{"formula": "CdI6Sn2", "sg": "C2/m, no. 12", "xc": "r2SCAN+SOC", "hole mass (harmonic mean over directions) [m_e]": 0.688}
{"formula": "AgFeI4", "sg": "I-4, no. 82", "xc": "TASK", "remark": "not the ground state", "net moment [μB/atom]": 0.83}
{"formula": "HfPtSe2Te2", "sg": "Pm", "xc": "BEEF-vdW", "energy of formation [eV/atom]": -0.64}
{"formula": "AgAs3Sn2", "sg": "Cc, no. 9", "xc": "PET-OMat-S (machine-learned potential)", "volume [Å³/atom]": 29.0}
{"formula": "ordered Ga0.25Al0.25In0.5P0.25As0.75", "sg": "Pmm2, no. 25", "xc": "WC", "energy of formation [eV/atom]": -0.29}
{"formula": "Mg2PbSe4Sn", "sg": "Pmm2, no. 25", "xc": "DFT-r2SCAN", "remark": "without LO-TO splitting", "top optical phonon [cm-1]": 227}
{"formula": "Hf2N2S", "sg": "P-3m1, no. 164", "case": "+2.25% strain along the [0001] axis, no transverse cell relaxation", "xc": "DFT-PBEsol", "calculated smallest direct gap [eV]": 1.983}
{"formula": "AgGaPdPt", "sg": "P4mm, no. 99", "xc": "PET-OMat-S (machine-learned potential)", "bulk modulus [GPa]": 139}
{"formula": "Sn2Mg2S3Se", "sg": "Pmm2", "xc": "GW (G₀W₀@r2SCAN)", "calculated band gap [eV]": 1.05}
{"formula": "MgTi4InN2", "sg": "P-6m2", "xc": "PET-MAD-S 1.6 (machine-learned potential)", "shear modulus (Hill average) [GPa]": 75.27, "Young's modulus (Hill average) [GPa]": 185.4, "elastic constant C11 [GPa]": 223.9, "elastic constant C12 [GPa]": 49.75, "elastic constant C13 [GPa]": 68.08, "elastic constant C33 [GPa]": 216.4}
{"formula": "VPd2Zn", "sg": "P4/mmm", "xc": "WC", "energy of formation [eV/atom]": -0.39}
{"formula": "Hf2ZrTa3Fe6", "sg": "Cmmm", "xc": "DFT-r2SCAN", "density of states within about 0.4 eV of the Fermi level [states/eV per atom]": 0.681, "spin polarisation near the Fermi level [%]": 22.35, "largest spin moment on one atom [μB]": 1.344}
{"formula": "Ta2WO8", "sg": "Cm", "xc": "DFT-HSE06", "remark": "without LO-TO splitting", "top optical phonon [cm-1]": 1015}
{"formula": "WC-type zirconium monosulfide", "sg": "P-6m2, no. 187", "case": "-2% biaxial strain parallel to (10-10)", "xc": "DFT (LDA)", "remark": "without LO-TO splitting", "top optical phonon [cm-1]": 358}
{"formula": "rutile stannic oxide", "xc": "mBEEF", "volume [Å³/atom]": 12.2, "lab value": "volume = 11.92 Å³/atom (diffraction)"}
{"formula": "NbWMo2Si8", "sg": "P4/mmm", "xc": "rev-vdW-DF2", "volume [Å³/atom]": 13.9}